Crystal, Symmetry, Case, Method, Remark, Highest Γ-point phonon frequency [cm-1], measured
CoNiSi2, P4/mmm, on the lattice of RuCoSi2, GGA-PBEsol, without LO-TO splitting, 353, -
ordered GaP0.5As0.5, P3m1, -, GGA-PBEsol, without LO-TO splitting, 349, -
TiHf2C3, Immm, -, GGA-PBEsol, without LO-TO splitting, 684, -
ZnHgSeTe, Pmm2, -, GGA-PBEsol, without LO-TO splitting, 185, -
ordered Zr0.5Hf0.5C, P-6m2, -, GGA-PBEsol, without LO-TO splitting, 637, -
YScN2, P4/nmm, -, GGA-PBEsol, without LO-TO splitting, 610, -
PbAs2O6, P-31m, -, GGA-PBEsol, without LO-TO splitting, 713, -
ZnTe, -, at 1.5 GPa, PET-OMAD-S (machine-learned potential), without LO-TO splitting, 193, "ZnTe (zinc blende, F-43m) at ambient pressure: highest zone-centre phonon 177 cm⁻¹ (single crystal, 300 K, off-resonance Raman)"